Simulation summary

1. AlB₃N₃P (space group P3m1), at 1 GPa: PBE+D3(BJ) computed bandgap 0.00 eV
2. MgZn₃O₄ (space group P4̄3m): GLLB-SC computed bandgap 3.17 eV [measured: MgZn3O4 (alloy, P63mc): band gap = 3.83 eV (film, optical absorption)]